DFT results

formula & space group & theory & volume [Å³/atom] & observed \\
\hline
NaS2 & I-42d & MACE-MPA-0 (machine-learned potential) & 24 & volume 22.62 Å³/atom (diffraction) \\
BaSrZrSnO$_6$ & I4/mmm & MACE-MPA-0 (machine-learned potential) & 15 & - \\
zinc-blende ZnS & F$\bar{4}$3m & GGA-PBEsol & 19 & volume 19.09 Å³/atom (diffraction) \\
ZnCl$_2$ & I$\bar{4}$2d & PBE+D3 & 25 & ZnCl2 (P21/c): volume 25.10 Å³/atom (diffraction) \\
RuNbO$_4$ & Cmmm & GGA-PBEsol & 11 & - \\
L12 LaPb$_3$ & - & GGA-PBE & 31 & volume 29.52 Å³/atom (diffraction) \\
Pb$_2$P$_2$S$_7$ & C2 & GGA-PBEsol & 24 & - \\
RbYS$_2$ & R$\bar{3}$m & GGA-PBEsol & 27 & volume 26.95 Å³/atom (302 K, diffraction) \\
Hf2RuNi & P4/mmm & GGA-PBE & 17 & - \\
Zr$_2$TiMoSi$_4$ & Pm & GGA-PBE & 16 & - \\
TaP & I4$_1$md & GGA-PBEsol & 15 & - \\
Ta$_3$Mo$_2$C$_5$ & Immm & GGA-PBE & 11 & - \\
Ga2AlP3 & Imm2 & GGA-PBEsol & 20 & - \\
Ca$_3$Au & Pnma & SevenNet-l3i5 (machine-learned potential) & 33 & volume 33.03 Å³/atom (diffraction) \\
CuPt-ordered AlGaAs$_2$ & R3m & GGA-PBE & 24 & - \\
InAlGaN3 & Cm & SCAN & 12 & - \\